Calculated properties

r2SCAN run on Hf3TiAl2C2 (space group P-3m1), +1.5% biaxial strain in the (0001) plane, other dimensions held (remark: doubtful) finished: strain energy = 8.154 meV per atom
PBEsol run on hexagonal Sr3SeTe2 (space group P-6m2) finished: theoretical electronic band gap = 1.76 eV
PW91 run on BiSbSTe2, sheet finished: ionisation energy = 5.20 eV
SevenNet-0 (machine-learned potential) run on WMo2N3 (space group C2/m), +2.4% uniaxial strain along [001], other dimensions held finished: strain energy = 14.42 meV per atom, uniaxial stress (+ tensile, − compressive) = 18.40 GPa
PBE run on orthorhombic HfZr2Nb2C2N3 (space group Imm2), uniaxial [100] strain of +2.4% finished: near-Fermi-level density of states (DOS, window half-width ≈ 0.2 eV) = 0.325 states/eV per atom
PBEsol run on CuAu-ordered GaInP2, +2.4% biaxial (001) strain at constant perpendicular cell length finished: theoretical electronic band gap = 0.65 eV [observed: unstrained Ga0.5In0.5P (alloy, F-43m): band gap = 1.98 eV]
rVV10 run on L12 Cu3Ag (space group Pm-3m) (remark: doubtful) finished: Fermi velocity averaged over the Fermi surface = 8.636 10⁵ m/s
Tersoff (force field) run on WZ gallium(III) arsenide, -0.75% equibiaxial strain in (0001) (remark: without LO-TO splitting) finished: highest optical phonon frequency at Γ = 354 1/cm [observed: GaAs (P63mc): highest zone-centre phonon = 267 cm⁻¹ (nanostructure, Raman scattering at room temperature)]
r2SCAN run on trigonal GaAlP2 (space group P3m1), uniaxial [0001] strain of -0.8% (remark: without LO-TO splitting) finished: highest optical phonon frequency at Γ = 444 1/cm
AM05 run on tetragonal CsPbBr2Cl (space group P4/mmm), +2% biaxial (110) strain at constant perpendicular cell length finished: strain energy = 5.596 meV per atom, mean biaxial stress (tension positive) = 1.068 GPa
PBE+D3(BJ) run on trigonal TlGaSeTe (space group P3m1), -3.6% biaxial (0001) strain at constant perpendicular cell length finished: mean nearest-neighbor separation = 2.633 angstrom, minimum first-shell distance around Tl = 2.604 angstrom
PBE run on α-quartz silicon dioxide (space group P3_221) (remark: without LO-TO splitting) finished: highest optical phonon frequency at Γ = 1137 1/cm [observed: highest zone-centre phonon = 1157 cm⁻¹ (1.5 K, infrared reflectivity fit)]